Calculated properties

1. Al2Mo (I4/mmm): revPBE atomic volume 15.7 Å³ per atom
2. WHfN2 (P-6): DFT (PBEsol) atomic volume 11.3 Å³ per atom
3. Ni2SrGe2 (I4/mmm), +1% uniaxial strain parallel to [001]: DFT-LDA atomic volume 16.9 Å³ per atom
4. Cd2STe (P4/mmm): SevenNet-l3i5 (machine-learned potential) atomic volume 25.0 Å³ per atom
5. Al6P5As (P3m1), 1 GPa: GFN1-xTB (tight binding) atomic volume 21.2 Å³ per atom
6. Pd3AuCu4 (Pmm2): EAM (force field) atomic volume 13.7 Å³ per atom
7. W: DFT (PBEsol) atomic volume 15.7 Å³ per atom; vs measured: volume = 15.85 Å³/atom (diffraction)
8. B2NP (P-6m2), 3 GPa: DFT-LDA atomic volume 11.7 Å³ per atom
9. Si4C3Ge (Cm): DFT (PBEsol) atomic volume 12.6 Å³ per atom
10. GeSi4C4Sn (P3m1): DFT (PBE) atomic volume 13.4 Å³ per atom
11. TaSiC2 (P3m1): PET-OMat-S (machine-learned potential) atomic volume 12.4 Å³ per atom
12. VTi3Si4 (Pmmm): r2SCAN+rVV10 atomic volume 13.9 Å³ per atom